DFT results

1. Pd2CuSn4 in R-3m, +1.6% biaxial strain in the (10-10) plane: DFT (r2SCAN) lattice parameter a 4.260 Å, c-axis lattice parameter 27.65 Å, calculated density 8.465 g/cm^3, mean nearest-neighbour distance 2.687 Å, shortest Cu nearest-neighbour distance 2.629 Å, longest Cu bond length in the first coordination shell 2.788 Å
2. Ce3AlN in Pm-3m: DFT (PBEsol) lattice parameter a 4.789 Å, calculated density 6.976 g/cm^3, mean nearest-neighbour distance 2.593 Å; vs measured: a = 5.008 Å (cubic, nitrogen-deficient)
3. KLiZnTe2 in I-4m2: DFT (r2SCAN) lattice parameter a 4.384 Å, c-axis lattice parameter 14.93 Å, calculated density 4.242 g/cm^3, mean nearest-neighbour distance 2.928 Å, average distance d_avg from Li to the 4 nearest atoms 2.720 Å
4. Sr2CN2F2 in P-3m1: DFT (r2SCAN) lattice parameter a 4.036 Å, c-axis lattice parameter 8.369 Å, calculated density 3.562 g/cm^3, mean nearest-neighbour distance 1.956 Å
5. BaGaH5 in P2_1: DFT (PBEsol) lattice parameter a 4.907 Å, cell parameter along the b axis 4.520 Å, c-axis lattice parameter 8.333 Å, calculated density 3.811 g/cm^3, mean nearest-neighbour distance 1.869 Å, cell angle beta (conventional cell) 90.14 °
6. TiF in R-3m: r2SCAN+D3(BJ) lattice parameter a 2.945 Å, c-axis lattice parameter 20.58 Å, calculated density 4.311 g/cm^3, mean nearest-neighbour distance 2.091 Å, shortest F nearest-neighbour distance 2.091 Å, longest F bond length in the first coordination shell 2.091 Å
7. MgIrGa in I4mm: DFT (r2SCAN) lattice parameter a 3.163 Å, c-axis lattice parameter 9.072 Å, calculated density 10.47 g/cm^3, mean nearest-neighbour distance 2.633 Å, shortest Ga nearest-neighbour distance 2.581 Å
8. CuSiO3 in Pmma, -1% biaxial strain in the (001) plane: r2SCAN+D3(BJ) (remark: not the ground state) lattice parameter a 8.513 Å, cell parameter along the b axis 2.801 Å, c-axis lattice parameter 4.682 Å, calculated density 4.154 g/cm^3, mean nearest-neighbour distance 1.681 Å, shortest O nearest-neighbour distance 1.615 Å; vs measured: CuSiO3 (orthorhombic, CuGeO3 type, Pmma): a = 8.774, b = 2.833, c = 4.636 Å (powder, standard setting, X-ray diffraction, on the paper's own axes)
9. LiO in P42/mnm, -1% biaxial strain in the (001) plane: hybrid DFT (HSE06) lattice parameter a 4.724 Å, c-axis lattice parameter 3.437 Å, calculated density 1.986 g/cm^3, mean nearest-neighbour distance 1.699 Å, shortest O nearest-neighbour distance 1.490 Å, longest O bond length in the first coordination shell 1.490 Å; vs measured: unstrained LiO (P63/mmc): density = 2.26 g/cm³
10. CdMg4S4Se in I-4m2, -4.5% biaxial strain in the (110) plane: DFT (r2SCAN) lattice parameter a 4.111 Å, c-axis lattice parameter 27.42 Å, calculated density 3.003 g/cm^3, mean nearest-neighbour distance 2.453 Å, shortest S nearest-neighbour distance 2.429 Å, longest S bond length in the first coordination shell 2.519 Å
11. AlGa3TiO8 in Cm, at 15 GPa: DFT (r2SCAN) lattice parameter a 11.34 Å, cell parameter along the b axis 2.950 Å, c-axis lattice parameter 9.375 Å, calculated density 5.322 g/cm^3, mean nearest-neighbour distance 1.827 Å, shortest Ti nearest-neighbour distance 1.856 Å
12. ScTlSnBr6 in P312, -0.75% uniaxial strain along [1-100]: DFT (r2SCAN) lattice parameter a 7.327 Å, c-axis lattice parameter 6.990 Å, calculated density 4.303 g/cm^3, mean nearest-neighbour distance 2.770 Å, shortest Sc nearest-neighbour distance 2.664 Å, longest Sc bond length in the first coordination shell 2.668 Å
13. W3MoSe4Te4 in Pmm2: r2SCAN+rVV10 lattice parameter a 3.423 Å, cell parameter along the b axis 13.85 Å, c-axis lattice parameter 5.918 Å, calculated density 8.722 g/cm^3, mean nearest-neighbour distance 2.592 Å
14. Tl2ZrF6 in P-3m1, +3% biaxial strain in the (0001) plane: DFT (r2SCAN) lattice parameter a 6.303 Å, calculated density 6.340 g/cm^3, mean nearest-neighbour distance 2.191 Å, shortest F nearest-neighbour distance 2.022 Å, longest F bond length in the first coordination shell 2.022 Å, strain along the (0001) plane normal -2.769 %
15. In3Al2As5 in R3m, at 1 GPa: hybrid DFT (HSE06) lattice parameter a 4.175 Å, c-axis lattice parameter 51.27 Å, calculated density 4.976 g/cm^3, mean nearest-neighbour distance 2.527 Å, shortest As nearest-neighbour distance 2.440 Å, longest As bond length in the first coordination shell 2.635 Å
16. HfTi2C2N in P3m1: DFT (r2SCAN) lattice parameter a 3.123 Å, c-axis lattice parameter 7.613 Å, calculated density 8.062 g/cm^3, mean nearest-neighbour distance 2.186 Å
17. CaHfSb2 in Cm: DFT (r2SCAN) lattice parameter a 7.282 Å, cell parameter along the b axis 4.203 Å, c-axis lattice parameter 7.814 Å, calculated density 6.750 g/cm^3, mean nearest-neighbour distance 2.984 Å, average distance d_avg from Hf to the 6 nearest atoms 2.928 Å
18. Ag2Zn in I4/mmm, -1.2% biaxial strain in the (100) plane: DFT (r2SCAN) lattice parameter a 2.893 Å, c-axis lattice parameter 11.50 Å, calculated density 9.706 g/cm^3, mean nearest-neighbour distance 2.721 Å, shortest Zn nearest-neighbour distance 2.721 Å, longest Zn bond length in the first coordination shell 2.893 Å
19. YAgS2 in P2/m: DFT (r2SCAN) lattice parameter a 6.671 Å, cell parameter along the b axis 4.029 Å, c-axis lattice parameter 6.958 Å, calculated density 4.635 g/cm^3, mean nearest-neighbour distance 2.571 Å, cell angle beta (conventional cell) 91.55 °
20. InSbS3 in Cmc21, -1.2% uniaxial strain along [010]: r2SCAN+D3(BJ) lattice parameter a 3.792 Å, cell parameter along the b axis 18.79 Å, c-axis lattice parameter 6.588 Å, calculated density 4.708 g/cm^3, mean nearest-neighbour distance 2.583 Å, shortest S nearest-neighbour distance 2.546 Å
21. Ga7P2As5 in R3m: DFT (r2SCAN) lattice parameter a 3.963 Å, c-axis lattice parameter 67.95 Å, calculated density 4.983 g/cm^3, mean nearest-neighbour distance 2.411 Å
22. Ti2NbSi2 in P4/mbm: DFT (r2SCAN) lattice parameter a 6.701 Å, c-axis lattice parameter 3.416 Å, calculated density 5.300 g/cm^3, mean nearest-neighbour distance 2.506 Å, shortest Nb nearest-neighbour distance 2.646 Å, longest Nb bond length in the first coordination shell 2.646 Å
23. In5GaAs3PSb2 in P1: DFT (r2SCAN) lattice parameter a 6.151 Å, cell parameter along the b axis 6.152 Å, c-axis lattice parameter 9.708 Å, calculated density 5.446 g/cm^3, mean nearest-neighbour distance 2.585 Å, shortest Ga nearest-neighbour distance 2.426 Å
24. Pd5GaP in P4/mmm: DFT (r2SCAN) lattice parameter a 3.898 Å, c-axis lattice parameter 6.797 Å, calculated density 10.18 g/cm^3, mean nearest-neighbour distance 2.510 Å; vs measured: a = 3.871, c = 6.735 Å (tetragonal)